DFT results

With r2SCAN+D3(BJ), we obtain for ZrSeS4 in P2/m a volume per atom of 22.1 A^3/atom.

Calculations on Ga4NPAs2 in Pmm2 with SOGGA11 yield a volume per atom of 18.8 A^3/atom.

With r2SCAN+rVV10, we obtain for Sn4Ag2Cu in C2/m a volume per atom of 21.7 A^3/atom.

Calculations on NaCs2SbO4 in I-4 with HSE06 hybrid DFT yield a volume per atom of 22.1 A^3/atom.

Calculations on NaScAg2Cl6 in R3 (at 6 GPa) with DFT (PBEsol) yield a volume per atom of 20.4 A^3/atom.

With r2SCAN meta-GGA, we obtain for MgO (magnesium oxide) in Fm-3m a volume per atom of 9.2 A^3/atom. Experimentally, it has a volume of 9.35 Å³/atom (300 K, diffraction).

With r2SCAN+rVV10, we obtain for VWTa2Se8 in P3m1 a volume per atom of 21.6 A^3/atom.

With PET-OMat-S (machine-learned potential), we obtain for CaPdSn2 in Cmcm (at 6 GPa) a volume per atom of 21.8 A^3/atom.

Calculations on CuAgTa in P4/nmm (uniaxially strained by -0.5% along [100]) with PET-OMat-S (machine-learned potential) yield a volume per atom of 16.0 A^3/atom.

With Stillinger-Weber (force field), we obtain for Zn3Hg3CdSe7 in R3m a volume per atom of 25.6 A^3/atom.

Calculations on Cu2GaAlS2Se2 in C2 with MACE-MPA-0+D3(BJ) (machine-learned potential) yield a volume per atom of 19.9 A^3/atom.

Calculations on wurtzite boron phosphide in P63mc with PBE0-1/3 yield a volume per atom of 11.5 A^3/atom. As measured, BP (F-43m) has a volume of 11.68 Å³/atom (diffraction).